Simulation summary

r2SCAN gives Li7NbO6 (R3) a ⟨ε_static⟩ of 13.1, a mean energy ⟨ħω⟩ of the polar phonon modes of 84 meV and a mean phonon energy of 52 meV. r2SCAN predicts that MgSc2Te4 (Fd-3m) has a ⟨ε_static⟩ of 15.0, a mean energy ⟨ħω⟩ of the polar phonon modes of 31 meV and a mean phonon energy of 18 meV. r2SCAN predicts that cubic ZnSe has a ⟨ε_static⟩ of 9.5, a mean energy ⟨ħω⟩ of the polar phonon modes of 31 meV and a mean phonon energy of 19 meV. Experimentally, it has a static permittivity of 9.1 (unclamped). r2SCAN gives Sr2ZnS3 (Pnma) a ⟨ε_static⟩ of 12.0, a mean energy ⟨ħω⟩ of the polar phonon modes of 34 meV and a mean phonon energy of 21 meV. r2SCAN predicts that α-MgSO4 has a ⟨ε_static⟩ of 6.5, a mean energy ⟨ħω⟩ of the polar phonon modes of 73 meV and a mean phonon energy of 65 meV. As measured, MgSO4 (phase not stated) has a static permittivity of 8.2 (298 K). r2SCAN gives BaSi6ON8 (Imm2) a ⟨ε_static⟩ of 11.6, a mean energy ⟨ħω⟩ of the polar phonon modes of 54 meV and a mean phonon energy of 71 meV. r2SCAN gives ZnAlON (Pmc21) a ⟨ε_static⟩ of 8.9, a mean energy ⟨ħω⟩ of the polar phonon modes of 76 meV and a mean phonon energy of 53 meV. r2SCAN predicts that HfSiO4 (I41/amd) has a ⟨ε_static⟩ of 11.4, a mean energy ⟨ħω⟩ of the polar phonon modes of 78 meV and a mean phonon energy of 59 meV. In the lab, HfSiO4 (I41/amd) shows a static permittivity of 9.71 (powder, LCR meter at 1 MHz).